{"formula": "Hf6NiGa2", "sg": "P-62m", "xc": "r²SCAN+rVV10", "computed band gap [eV]": 0.00}
{"formula": "strontium gallate (SrGa2O4)", "sg": "P2_1/c", "case": "Mn on the Ga site", "xc": "r²SCAN, against HSE06's band edges", "defect's donor level, below the conduction-band bottom [eV]": 2.57, "defect's acceptor level, above the valence-band top [eV]": 3.84, "defect's deepest level, from the nearer band edge [eV]": 2.37}
{"formula": "Be2PN3", "sg": "Cmc2_1", "xc": "RPA on RPBE's orbitals, for r²SCAN's lowest face", "surface energy by the RPA [J/m²]": 1.76}
{"formula": "Ba2Pd5Au12", "sg": "R-3m", "xc": "r2SCAN", "density [g/cm³]": 14.19, "energy above competing phases [meV/atom]": 3, "cohesive energy [eV/atom]": 3.83, "states at Fermi level [per eV per atom]": 0.29}
{"formula": "β-zirconium monosilicide(111)", "case": "sites: 1", "xc": "RPA, on RPBE's structures", "adsorption energy of H in the RPA [eV]": -0.24}
{"formula": "ZnGa2Se4", "sg": "P-42m", "lab value": "ZnGa2Se4 (defect stannite, I-42m): bulk modulus = 47 GPa (powder, 300 K, high-pressure X-ray diffraction)", "xc": "r2SCAN", "bulk modulus [GPa]": 49}
{"formula": "Y2MgSe4 spinel(100)", "xc": "r2SCAN", "surface energy [J/m2]": 0.53}
{"formula": "Nd4O4S3(100)", "sg": "Amm2", "xc": "r²SCAN+rVV10", "remark": "a learned potential puts a cut that couldn't be used 0.10 J/m² lower; 4f levels left out", "semilocal electron affinity [eV]": 2.57, "semilocal ionisation energy [eV]": 5.11}
{"formula": "CuIn3P2Te2", "sg": "P-4m2", "xc": "HSE06+D3", "volume [Å³/atom]": 26.8}
{"formula": "Tl5Nb2S4Br9(110)", "sg": "Immm", "xc": "r²SCAN+rVV10", "surface energy [J/m2]": 0.19}
{"formula": "TiPt3Cu2", "sg": "Cmmm", "xc": "r2SCAN", "volume [Å³/atom]": 14.0}
{"formula": "LiNiBO3", "sg": "P-6", "case": "(11-21) surface", "xc": "r²SCAN+U", "remark": "may be polar", "surface energy [J/m2]": 1.10}
{"formula": "CsRbSe", "sg": "P4/nmm", "xc": "r²SCAN+rVV10", "computed band gap [eV]": 2.34}
{"formula": "ZrTi2S(010)", "sg": "Cmcm", "xc": "r2SCAN", "work function [eV]": 3.92}
{"formula": "W2Ni21B6", "sg": "Fm-3m", "xc": "r2SCAN", "shear modulus [GPa]": 105, "Young's modulus [GPa]": 278}
{"formula": "Mg4GaAl3Cr4S16(110)", "sg": "P2/m", "xc": "r2SCAN", "surface energy [J/m2]": 0.70}
{"formula": "Co7Ge8TaTe8", "sg": "P1", "xc": "r2SCAN", "volume [Å³/atom]": 18.5}
{"formula": "Cu3VTe3Se", "sg": "R3m", "xc": "r2SCAN", "density [g/cm³]": 5.91, "energy above competing phases [meV/atom]": 2, "cohesive energy [eV/atom]": 3.58}
{"formula": "lead hexafluorozirconate (PbZrF6)", "sg": "Cmme", "xc": "r²SCAN, harmonic", "lowest optical phonon at Γ (negative if imaginary) by r2SCAN [cm⁻¹]": -28, "highest phonon at Γ without the LO shift by r2SCAN [cm⁻¹]": 558, "lowest phonon among the waves that double the cell (negative if imaginary) by r2SCAN [cm⁻¹]": 37, "most imaginary phonon (negative, or 0 if there is none) by r2SCAN [cm⁻¹]": -28, "top of the phonon spectrum by r2SCAN [cm⁻¹]": 598}
{"formula": "Sr2GaSe4", "sg": "P2_1/c", "xc": "the study of doping limits (r²SCAN+rVV10, against HSE06's band edges)", "n-type doping limit below the conduction-band bottom [eV]": 0.33, "p-type doping limit above the valence-band top [eV]": 0.30, "higher doping limit [eV]": 0.33}
{"formula": "Ti3V2N3", "sg": "I4/mmm", "xc": "r2SCAN", "magnetic moment [μB/atom]": 0.00}
{"formula": "HfNb3Ga2C2", "sg": "P3m1", "xc": "r²SCAN+rVV10", "magnetic moment [μB/atom]": 0.00}
{"formula": "Pd7B3", "sg": "P6_3mc", "xc": "r²SCAN+rVV10", "remark": "another defect is cheaper", "energy of the cheapest swap of two unlike atoms [eV]": 4.17}
{"formula": "La3IrCl3", "sg": "I4_132", "xc": "r²SCAN+rVV10", "shear modulus [GPa]": 9, "Young's modulus [GPa]": 25}
{"formula": "Ga4SnSb2Te", "sg": "I-4", "xc": "r2SCAN", "volume [Å³/atom]": 29.4}
{"formula": "In2SnO5", "sg": "Pnma", "xc": "HSE06", "formation energy [eV/atom]": -1.57}
{"formula": "Mn3Co4Ga(100)", "sg": "I4/mmm", "xc": "RPBE", "adsorption energy of whole N2 in RPBE [eV]": -0.69}
{"formula": "Sc7TaB24O48", "sg": "P1", "xc": "HSE06", "computed band gap [eV]": 1.95}
{"formula": "Y2N(0001)", "sg": "R-3m", "xc": "r2SCAN", "remark": "on (0001), next to Y", "energy of H2's fragments side by side in r2SCAN [eV]": -2.31}
{"formula": "Mg2CrN3", "sg": "Cmc21", "xc": "r²SCAN+rVV10", "formation energy [eV/atom]": -0.90}
{"formula": "LuBiO2", "sg": "R-3m", "xc": "r2SCAN", "shear modulus [GPa]": 46, "Young's modulus [GPa]": 122}
{"formula": "MgInCrS4", "sg": "Imma", "xc": "r2SCAN", "formation energy [eV/atom]": -1.12}